Ga2AlAs3 [C222] by PET-OMat-S (machine-learned potential) => bulk modulus 62 GPa
Cu2PbS2Te [Imm2], 0.5 GPa by DFT-HSE06 => theoretical band gap 0.00 eV
NbS2H [R3m] by EV93 => mean electron effective mass 0.79 electron masses
HI3 [P2_1/m] by PET-MAD-S 1.6+D3(BJ) (machine-learned potential) (remark: without LO-TO splitting) => highest zone-center phonon frequency 2209 cm⁻¹
bismuth-IV, -3% strain along the [010] axis, no transverse cell relaxation by DFT-PBEsol => density of states within about 0.2 eV of the Fermi level 0.554 states/eV per atom, uniaxial stress, positive in tension -2.694 GPa
LiNOTi [Pmmn] by DFT-PBEsol => lowest optical phonon at the zone centre (negative if imaginary) 117.3 cm⁻¹
indium oxide [Pnma] by PET-MAD-S 1.6 (machine-learned potential) => volume 11.9 Å³ per atom [measured: In2O3 (R-3c): volume = 12.61 Å³/atom (diffraction)]
Ag2GeS3 [Cc], +1.5% biaxial strain in the (001) plane by DFT-PBEsol => longest distance from Ag to its first shell of neighbours 2.551 Å, strain normal to the (001) plane -1.491 %
zeta-phase C3Ta4 by DFT-r2SCAN => density 14.68 g/cm³, mean distance to the nearest neighbour 2.196 Å, lattice constant a 3.135 Å, lattice constant c 30.30 Å, mean distance from the Ta site to its first shell of neighbours 2.212 Å [measured: a = 3.116, c = 30 Å (laitakarite type)]
AlNi4Ti2Zn [P-3m1], ε_[1-100] = -3.6%, uniaxial by DFT-r2SCAN => mean transverse strain 1.254 %
Al10TaW [P312] by DFT-r2SCAN => volume 15.5 Å³ per atom
Co2Cu13 [C2/m] by EAM (force field) => bulk modulus 134 GPa
CoO6RuSr2 [C2/m] by SevenNet-0 (machine-learned potential) => shear modulus (Hill average) 25.87 GPa, Young's modulus (Hill average) 71.94 GPa, Poisson's ratio (Hill average) 0.390, longitudinal speed of sound in a polycrystal 5.002 km/s, transverse speed of sound in a polycrystal 2.123 km/s, elastic Debye temperature 308.1 K
RuIr8 [I4/mmm] by DFT-PBEsol => density of states within about 0.2 eV of the Fermi level 0.830 states/eV per atom
ilmenite-type ZnSnO3 [R-3], -1% uniaxial strain along [0001] by DFT-r2SCAN => volume 11.4 Å³ per atom
Ti6Al2O [P-3m1], at 9 GPa by DFT-r2SCAN => volume 14.2 Å³ per atom
BiPd2Te [P-6m2], ε_[1-100] = +1.2%, uniaxial by HISS => density of states within about 0.2 eV of the Fermi level 0.362 states/eV per atom, mean Fermi velocity 6.923 10⁵ m/s, energy relative to the unstrained cell 0.408 meV/atom, uniaxial stress, positive in tension 0.605 GPa
HfSe2Te6TiZr2 [P1] by HSE06+D3(BJ) (remark: doubtful: it includes the strain energy of another functional's geometry) => formation energy -1.07 eV per atom
GePd3Si2Ti3 [Imm2] by DFT (LDA) (remark: doubtful) => mean electron effective mass 1.17 electron masses
MnFe2Pb3 [Cmmm] by r2SCAN+rVV10 => net magnetic moment 1.47 μB per atom
GePdS [Pca2_1], (010) in-plane biaxial strain of -0.75% by mBJ => onset of strong absorption (10 per μm) 1.131 eV, reflectance at 589 nm 51.89 %, refractive index at 589 nm 5.064, extinction coefficient at 589 nm 2.310, refractive index at 193 nm 1.481, extinction coefficient at 193 nm 1.788
C2F6Hg2O6S2 [P-1], at 3 GPa by DFT (LDA) => volume 12.1 Å³ per atom [measured: C2F6Hg2O6S2 (P-1) at ambient pressure: volume = 15.53 Å³/atom (diffraction)]
BaO6Rh2Sr [P3m1], (0001) in-plane biaxial strain of +2.4% by PET-OMat-S (machine-learned potential) => volume 15.3 Å³ per atom
Cr4NbW [Pmma] by PET-OMat-S (machine-learned potential) => formation energy 0.02 eV per atom
Hf3Se4Te2 [C2/m] by HSEsol => theoretical band gap 0.39 eV
BiVCl6 [R-3] by TASK => largest spin moment on one atom 2.015 μB
BBe2F2KO3 [R32] by SevenNet-l3i5 (machine-learned potential) => volume 12.4 Å³ per atom [measured: volume = 11.78 Å³/atom (diffraction)]
AgC2Cs [P4_2/mmc] by DFT-PBEsol => volume 29.1 Å³ per atom
C26H26Br2N2S3 [P-1] by HISS+SOC => theoretical smallest direct gap 1.700 eV
In2SeTe [P-6m2] by GW (G0W0 from r2SCAN) => theoretical smallest direct gap 0.905 eV
NbRh2Zn [Fm-3m] by AM05 (remark: doubtful: it includes the strain energy of another functional's geometry) => formation energy -0.47 eV per atom
NiSi2TiV2 [R-3m], (0001) in-plane biaxial strain of -4.5% by vdW-DF-cx (remark: doubtful: the average over energy may be far from the value at the Fermi level itself, and can even change the other way) => density of states within about 0.2 eV of the Fermi level 0.989 states/eV per atom